BiIn3O6 [R3], +2.4% biaxial strain in the (11-20) plane by PBE -> computed band gap 1.7 eV
CuS [P42/mmc], at 10 GPa by PBE+D3(BJ) -> computed band gap 0.0 eV
monoclinic ordered Sn0.25Si0.75O2 [C2/m], under uniaxial strain of +2% in the [010] direction, other dimensions fixed by HSE06@PBE -> computed band gap 4.7 eV
GeS2 [P42/nmc] by B3LYP -> computed band gap 2.5 eV [expt.: GeS2 (phase not stated): band gap = 3.4 eV]
monoclinic cobalt palladium nickel germanide (CoPd2NiGe4) [Pm], +0.75% [001] uniaxial strain by optB88-vdW -> computed band gap 0.0 eV
La2PbHfO6 [R-3], at 3 GPa by PBE0 -> computed band gap 3.9 eV
berlinite (aluminum phosphate), under 10 GPa pressure by PBE -> computed band gap 6.2 eV [expt.: AlPO4 (phase not stated) at ambient pressure: optical gap = 8.1 eV]
trigonal GeBi2Sb2Te7 [P3m1], (0001) biaxial strain, ε = -1.6% by PBE0@PBE (remark: doubtful: the step to a band edge, which was taken from another method's bands, may not hold here) -> computed band gap 1.0 eV
ZnSiS3, freestanding sheet by r2SCAN -> computed band gap 0.0 eV
rhombohedral ordered Si0.5Ge0.125Sn0.375 [R3m], (0001) biaxial strain, ε = +0.8% by PBEsol -> computed band gap 0.0 eV
monoclinic In2GeSiO7 [Cm], (100) biaxial strain, ε = -1.5% by HSE06@PBE -> computed band gap 4.0 eV
cubic cadmium fluoride, under uniaxial strain of -4.5% in the [110] direction, other dimensions fixed by r2SCAN -> computed band gap 3.8 eV [expt.: unstrained CdF2 (cubic fluorite, Fm-3m): band gap = 8.0 eV]
orthorhombic cobalt nickel silicide (CoNi3Si8) [Cmmm], (001) biaxial strain, ε = +1% by MS2 -> computed band gap 0.0 eV
hexagonal cobalt(II) oxide (CoO) [P63/mmc], using the FeO cell parameters by PBE -> computed band gap 0.0 eV
orthorhombic ordered Mg0.25Zn0.75F2 [Immm] by HSE06@PBE -> computed band gap 6.6 eV
rhombohedral ordered PbS0.5Se0.5 [R-3m], under 3 GPa pressure by PBE0 -> computed band gap 1.1 eV [expt.: PbS0.5Se0.5 (alloy, Fm-3m) at ambient pressure: band gap = 0.33 eV (300 K)]
Mg2SnSiN4 [I-4], +1.5% biaxial strain in the (100) plane by PBEsol -> computed band gap 1.9 eV
cubic copper(I) sulfide (Cu2S) [F-43m], using the Cu2Se cell parameters by r2SCAN -> computed band gap 0.0 eV [expt.: unstrained Cu2S (phase not stated): band gap = 1.2 eV (0 K)]
cubic ordered Zr0.75Ti0.25O2 [P-43m] by PBE -> computed band gap 3.5 eV
orthorhombic NiCu intermetallic [Pmmn] by rSCAN -> computed band gap 0.0 eV
monoclinic ordered W0.625Mo0.375 [P2], under 4 GPa pressure by PBE -> computed band gap 0.0 eV
monoclinic Ti2V2Si3Ge [Pm], +2.4% [100] uniaxial strain by optB88-vdW -> computed band gap 0.0 eV
tetragonal Ga2AlAs2Bi [I-4m2], using the Ga2AlAs2Sb cell parameters by r2SCAN -> computed band gap 0.0 eV
tetragonal strontium hafnium titanium oxide (Sr3HfTiO7) [I4mm], under uniaxial strain of +1.5% in the [001] direction, other dimensions fixed by PBEsol -> computed band gap 1.8 eV
trigonal ordered MoSe1.5Te0.5 [P3m1] by HSE06@PBE -> computed band gap 1.2 eV [expt.: MoSe1.5Te0.5 (alloy, P63/mmc): optical gap = 1.42 eV (1 layer, photoluminescence peak)]
orthorhombic AlB3N4 [Imm2] by HSE06@PBE -> computed band gap 4.6 eV
NaLaTi2O6 [Fm-3m], at 3 GPa by revTPSS -> computed band gap 1.9 eV
orthorhombic NaMgPO3 [Cmcm] by r2SCAN -> computed band gap 0.0 eV
rhombohedral Zn2AsBr [R3m] by PBE -> computed band gap 0.0 eV
cubic magnesium phosphide (Mg3P2) [Pn-3m], (111)-plane biaxial strain: +1.5%, cell clamped out of plane by PBEsol -> computed band gap 0.9 eV [expt.: unstrained Mg3P2 (Ia-3): band gap = 1.6 eV (approximate value)]
trigonal strontium aluminum tin oxide (SrAl2SnO6) [P-3m1] by rSCAN -> computed band gap 1.4 eV
rhombohedral scandium bismuth aluminum oxide (Sc2BiAlO6) [R3] by PBEsol -> computed band gap 2.5 eV